Volume: calculated and measured

C26H26S2 (P-1)
- experiment: 9.44 Å³/atom (120 K, diffraction)
- calculated, r2SCAN+D3(BJ): 9.089 Å³/atom
- calculated, r2SCAN+rVV10: 9.01 Å³/atom
- calculated, rVV10: 9.056 Å³/atom

KAu(SO4)2 (C2/c)
- experiment: 13.87 Å³/atom (diffraction)
- calculated, r2SCAN+rVV10: 13.41 Å³/atom
- calculated, DFT-r2SCAN: 14.06 Å³/atom

SrCuF4 (I4/mcm)
- experiment: 14.16 Å³/atom (diffraction)
- calculated, DFT-HSE06: 14.38 Å³/atom
- calculated, DFT-r2SCAN: 14.14 Å³/atom
- calculated, DFT-PBEsol: 14.04 Å³/atom

NaC3H2O3N3·H2O (P-1)
- experiment: 9.97 Å³/atom (296 K, diffraction)
- calculated, PBE+D3(BJ): 9.868 Å³/atom
- calculated, PET-MAD-S 1.6+D3(BJ) (machine-learned potential): 9.537 Å³/atom
- calculated, r2SCAN+rVV10: 9.44 Å³/atom